First-principles data

1. rhombohedral YKSe₂ (R3̄m): r2SCAN+rVV10 static permittivity behind the polarons 10.9
2. Pt5TlSb (P4/mmm): isotropic Eliashberg theory in PBEsol superconducting temperature by isotropic Eliashberg theory 0.0 K
3. monoclinic BiO₄I (P2₁/c): r2SCAN+rVV10 volume 14.8 Å³ per atom [measured: BiO4I (Pca21): volume = 14.96 Å³/atom (296 K, diffraction)]
4. LiMg2Ga (Fm-3m), wavelength: 250, thickness: 10: PBE, from the optical spectrum plasma energy of the free electrons 4.49 eV
5. cubic V₃Sc₂K₃O₁₂ (Ia3̄d): HSE06 hybrid DFT theoretical band gap 4.82 eV
6. cubic AlFeLiGe (F4̄3m): a learned potential, on a structure that the potential relaxed and DFT didn't volume by a learned potential, on a structure that it relaxed and DFT didn't 12.56 Å³ per atom, formation energy by a learned potential, on a structure that it relaxed and DFT didn't -0.125 eV per atom, energy above rivals by a learned potential, on a structure that it relaxed and DFT didn't 156 meV per atom
7. rhombohedral ThYSbP (R3m): r2SCAN meta-GGA density 7.17 g/cm³, energy above competing phases 67 meV/atom, cohesive energy 5.50 eV/atom, states at Fermi level 0.45 per eV per atom
8. orthorhombic Zn₂HgS₃ (Imm2): evGW0 theoretical band gap 2.36 eV
9. tetragonal CdKRbSiS₄ (I4̄): r2SCAN meta-GGA net magnetic moment 0.00 μB per atom
10. orthorhombic Lu₂LiS₃ (Immm): isotropic Eliashberg theory in PBEsol superconducting temperature by isotropic Eliashberg theory 0.0 K
11. tetragonal PdLi₂ (I4/mcm): r2SCAN meta-GGA density 4.05 g/cm³, energy above competing phases 43 meV/atom, states at Fermi level 0.25 per eV per atom
12. β-P₄S₅: an independent-particle absorption spectrum (r2SCAN+rVV10, shifted to HSE06's gap) birefringence at 589 nm 0.268, refractive index at 589 nm 2.64, theoretical height of the onset of absorption above the band gap 0.02 eV